Calculated properties

At the G₀W₀@r2SCAN level, Ba2YInTe5 (Cmc21) (on the r2SCAN+rVV10 structure) shows a calculated minimum direct band gap of 1.84 eV. Experiment gives it a band gap of 1.36 eV (powder, diffuse reflectance).

According to HLE17, Ba3Dy2P4S16 (Pbcn) (on the r2SCAN structure) (remark: 4f levels left out) has a calculated minimum direct band gap of 2.74 eV.

At the SCAN level, argutite (germanium dioxide) shows a calculated minimum direct band gap of 2.29 eV. Measurements on GeO2 (P42/mnm) find a band gap of 4.68 eV (rutile).

According to TASK, Ba2ZnWO6 (Fm-3m) (on the r2SCAN structure) has a calculated minimum direct band gap of 4.00 eV.

According to B3LYP, Cs2ZnGe3Te8 (P212121) (on the r2SCAN+rVV10 structure) (remark: it relaxed far from the starting structure) has a calculated minimum direct band gap of 1.51 eV. Measurements on it find a band gap of 1.07 eV (orthorhombic).

At the rev-vdW-DF2 level, SnGa4Ba4Se12 (No. 114) shows a calculated minimum direct band gap of 1.27 eV. Experiment gives it a band gap of 2.16 eV (tetragonal).

According to r2SCANh, akimotoite (magnesium metasilicate) (No. 148) has a calculated minimum direct band gap of 8.27 eV. When MgSiO3 (enstatite, Pbca) is measured, the band gap is 8.8 eV (300 K, normal-incidence specular reflectance).

According to G₀W₀@r2SCAN, plus r2SCAN's shift by spin-orbit coupling, K4Nb2S11 (Pca21) (on the r2SCAN+rVV10 structure) has a calculated minimum direct band gap of 2.87 eV.

At the PBE0 level, Al2Co3Si3O12 garnet shows a calculated minimum direct band gap of 5.84 eV.

According to PBE0, Ag5IO6 (silver orthoperiodate) (No. 167) (based on the r2SCAN crystal structure) has a calculated minimum direct band gap of 1.88 eV. When it is measured, the band gap is 1.4 eV (optical).

At the r2SCAN, corrected for spin-orbit coupling level, Sn2Na3ClF6 (No. 167) shows a calculated minimum direct band gap of 3.86 eV.

At the HSE06+D3 level, wurtzite cadmium selenide shows a calculated minimum direct band gap of 1.64 eV. As measured, it has a band gap of 1.74 eV (α, 298 K).